HfW3C2As2 [P3m1] (at the lattice parameters of HfTa3C2As2) was studied in HSE06 hybrid DFT, where its density of states within about 0.2 eV of the Fermi level equals 0.393 states/eV per atom.
ZrNbMo4 [P-3m1] (at the lattice parameters of WNbMo4) was studied in optB86b-vdW, where its density of states within about 0.2 eV of the Fermi level equals 0.627 states/eV per atom.
Within HSE06 hybrid DFT, TaNbSi2As2 [P4mm] is found to have a density of states within about 0.2 eV of the Fermi level of 0.200 states/eV per atom.
BaCaGeBi [Pmmm] (at the lattice parameters of BaCaSnBi) was studied in PBEsol+D3(BJ), where its density of states within about 0.2 eV of the Fermi level equals 0.560 states/eV per atom and its mean Fermi velocity equals 6.884 10⁵ m/s.
Within HSE12s, V3Ru [Pm-3n] is found to have a density of states within about 0.2 eV of the Fermi level of 0.542 states/eV per atom.
V2Al [Cmcm] (under an applied pressure of 6 GPa) was studied in DFT (PBEsol), where its density of states within about 0.2 eV of the Fermi level equals 0.873 states/eV per atom.
Within rev-vdW-DF2, tin(II) selenide [Fmm2] is found to have a density of states within about 0.2 eV of the Fermi level of 0.081 states/eV per atom.
Ca2AuSb [P4/mmm] was studied in HSE06 hybrid DFT, where its density of states within about 0.2 eV of the Fermi level equals 0.245 states/eV per atom and its mean Fermi velocity equals 7.681 10⁵ m/s.
Measurements on unstrained NiSi2 (Fm-3m) find a plasma energy of 4.6 eV (Drude fit to optical constants). NiSi2 [Fm-3m] (+3% uniaxial strain along [110], other dimensions held) was studied in r²SCAN+rVV10, where its density of states within about 0.2 eV of the Fermi level equals 0.279 states/eV per atom, its mean Fermi velocity equals 6.589 10⁵ m/s, its Drude plasma energy (mean over directions) equals 5.396 eV, its resistivity times mean free path, ρλ (mean over directions) equals 13.70 10⁻¹⁶ Ω m², its energy relative to the unstrained cell equals 8.668 meV/atom and its uniaxial stress, positive in tension equals 7.101 GPa.
Mo3Cr [Immm] (-1% (001) biaxial strain) was studied in r²SCAN+rVV10, where its density of states within about 0.2 eV of the Fermi level equals 0.605 states/eV per atom and its mean Fermi velocity equals 6.413 10⁵ m/s.
Within HSE06 hybrid DFT, Ta2CoRu5 [I4/mmm] (at 1.5 GPa) is found to have a density of states within about 0.2 eV of the Fermi level of 0.843 states/eV per atom.
Within rSCAN, V2WRh [P4/mmm] is found to have a density of states within about 0.2 eV of the Fermi level of 1.077 states/eV per atom.
Within DFT (PBEsol), Mo4PdSi5 [P4/mmm] is found to have a density of states within about 0.2 eV of the Fermi level of 0.793 states/eV per atom.
tungsten(V) oxytribromide [C2/m] (uniaxial [100] strain of +2%) was studied in rVV10, where its density of states within about 0.2 eV of the Fermi level equals 0.976 states/eV per atom.
HfZrS3Te [P3m1] (+1.5% biaxial strain in the (0001) plane) was studied in optB86b-vdW, where its density of states within about 0.2 eV of the Fermi level equals 0.232 states/eV per atom, its energy relative to the unstrained cell equals 3.553 meV/atom and its mean in-plane stress, positive in tension equals 1.720 GPa.
Within r2SCAN meta-GGA, SrCuAsF [P4/nmm] (strained +2.25% in shear between [100] and [001]) is found to have a density of states within about 0.2 eV of the Fermi level of 0.357 states/eV per atom, an energy relative to the unstrained cell of 1.211 meV/atom and a shear stress of 0.949 GPa.
Within mTASK, LiBaGaBi2 [I-4m2] (at the lattice parameters of LiBaAlBi2) is found to have a density of states within about 0.2 eV of the Fermi level of 0.007 states/eV per atom.
MnAlSi [I4/mmm] (at the lattice parameters of MnGaSi) was studied in PBEsol+SOC, where its density of states within about 0.2 eV of the Fermi level equals 0.658 states/eV per atom.
LaYZn2In2 [P-3m1] was studied in DFT-LDA, where its density of states within about 0.2 eV of the Fermi level equals 0.624 states/eV per atom.
Zr2Ru3IrSi3 [Amm2] was studied in r2SCAN meta-GGA, where its density of states within about 0.2 eV of the Fermi level equals 0.460 states/eV per atom.
Within DFT-LDA, Pb3Ge2Sn [Imm2] is found to have a density of states within about 0.2 eV of the Fermi level of 0.193 states/eV per atom, a shear modulus (Hill average) of 20.48 GPa, a Young's modulus (Hill average) of 53.13 GPa, a Poisson's ratio (Hill average) of 0.297, a longitudinal speed of sound in a polycrystal of 3.002 km/s and a transverse speed of sound in a polycrystal of 1.613 km/s.
Within DFT-LDA, AgZrZn2 [P4/mmm] is found to have a density of states within about 0.2 eV of the Fermi level of 0.564 states/eV per atom and a mean Fermi velocity of 5.718 10⁵ m/s.
β-MoB [Cmcm] was studied in vdW-DF3-opt2, where its density of states within about 0.2 eV of the Fermi level equals 0.453 states/eV per atom and its mean Fermi velocity equals 5.822 10⁵ m/s.
HfVP [P-62m] was studied in DFT (PBEsol), where its density of states within about 0.2 eV of the Fermi level equals 0.945 states/eV per atom, its spin polarisation near the Fermi level equals -22.87 %, its shear modulus (Hill average) equals 106.9 GPa, its Young's modulus (Hill average) equals 269.0 GPa, its elastic constant C11 equals 319.5 GPa and its elastic constant C12 equals 131.5 GPa.
Measurements on Au (Fm-3m) find a shear modulus of 27 GPa (polycrystal, pure, annealed), a Young's modulus of 82.7 GPa (wrought), a C11 of 192.3 GPa (fcc, 300 K) and a C12 of 157 GPa (single crystal, 298 K, adiabatic). Au [Fm-3m] was studied in DFT (PBEsol), where its density of states within about 0.2 eV of the Fermi level equals 0.284 states/eV per atom, its mean Fermi velocity equals 13.37 10⁵ m/s, its shear modulus (Hill average) equals 23.71 GPa, its Young's modulus (Hill average) equals 68.05 GPa, its elastic constant C11 equals 192.8 GPa and its elastic constant C12 equals 166.4 GPa.
Within WC, BaLiCuSi [R3m] (at the lattice parameters of BaPdCuSi) is found to have a density of states within about 0.2 eV of the Fermi level of 0.430 states/eV per atom and a mean Fermi velocity of 4.547 10⁵ m/s.
Within LDA (VWN), HfTa2 [P6/mmm] is found to have a density of states within about 0.2 eV of the Fermi level of 1.363 states/eV per atom and a mean Fermi velocity of 3.149 10⁵ m/s.
ZrRuNiZn [F-43m] was studied in DFT (PBEsol), where its density of states within about 0.2 eV of the Fermi level equals 0.314 states/eV per atom, its mean Fermi velocity equals 3.654 10⁵ m/s, its shear modulus (Hill average) equals 55.74 GPa, its Young's modulus (Hill average) equals 151.6 GPa, its elastic constant C11 equals 225.2 GPa and its elastic constant C12 equals 158.0 GPa.
Ca2Cu3Sn [R-3m] (on the lattice of Ca2Pt3Sn) was studied in MS2, where its density of states within about 0.2 eV of the Fermi level equals 0.422 states/eV per atom.
Within DFT (PBEsol), Zr2N [Pnnm] is found to have a density of states within about 0.2 eV of the Fermi level of 0.524 states/eV per atom, a Drude plasma energy (mean over directions) of 3.989 eV, a resistivity times mean free path, ρλ (mean over directions) of 14.22 10⁻¹⁶ Ω m² and an energy relative to the P42/mnm structure of 0.00 meV/atom.
Within r2SCAN meta-GGA, V7Rh [Im-3m] is found to have a density of states within about 0.2 eV of the Fermi level of 1.204 states/eV per atom.
Within optPBE-vdW, Mo2P3 [P-6m2] is found to have a density of states within about 0.2 eV of the Fermi level of 0.234 states/eV per atom.